{"compound": "wurtzite GaN", "system": "+3% biaxial strain in the (0001) plane", "method": "RPBE+D3", "volume [Å³/atom]": 12.6, "observed": "unstrained GaN (P63mc): volume = 11.52 Å³/atom (diffraction)"}
{"compound": "O3 Si1 Zn1", "space_group": "R32, no. 155", "system": "+3.6% uniaxial strain along [0001]", "method": "PBE", "volume [Å³/atom]": 9.4, "observed": "unstrained O3 Si1 Zn1 (C2/c): volume = 11.05 Å³/atom (diffraction)"}
{"compound": "K2HgAs (potassium mercury arsenide)", "space_group": "P63/mmc, no. 194", "system": "+1% biaxial strain in the (10-10) plane", "method": "PET-MAD-S 1.6 (machine-learned potential)", "volume [Å³/atom]": 31.7}
{"compound": "CuInO2", "space_group": "P3m1", "system": "+1% uniaxial strain along [0001]", "method": "PBE+D3(BJ)", "volume [Å³/atom]": 14.2, "observed": "unstrained CuInO2 (R-3m): volume = 13.60 Å³/atom (diffraction)"}
{"compound": "Co5Al2Cu", "space_group": "P3m1", "method": "LDA", "volume [Å³/atom]": 10.9}
{"compound": "Hf4VCN4", "space_group": "R3m", "method": "SevenNet-l3i5 (machine-learned potential)", "volume [Å³/atom]": 11.3}
{"compound": "MnPtNi2", "space_group": "R-3m", "method": "PBEsol", "remark": "not the ground state", "volume [Å³/atom]": 12.3}
{"compound": "ScNbO4 (scandium niobium oxide)", "space_group": "P-4m2, no. 115", "system": "at 12 GPa", "method": "PET-OMat-S+D3(BJ) (machine-learned potential)", "volume [Å³/atom]": 10.1}
{"compound": "LaMnCrGe2 (lanthanum manganese chromium germanide)", "space_group": "I-4m2, no. 119", "method": "PET-OMat-S (machine-learned potential)", "remark": "not the ground state", "volume [Å³/atom]": 18.9}
{"compound": "HfSnO4", "space_group": "P-4m2", "method": "MACE-MPA-0 (machine-learned potential)", "volume [Å³/atom]": 11.5}
{"compound": "S3 Se5 Sn2 W2", "space_group": "Pm, no. 6", "method": "PBE+D3(BJ)", "volume [Å³/atom]": 21.7}
{"compound": "KYS2", "space_group": "R-3m", "method": "PET-MAD-S 1.6 (machine-learned potential)", "volume [Å³/atom]": 25.9, "observed": "volume = 25.54 Å³/atom (293 K, diffraction)"}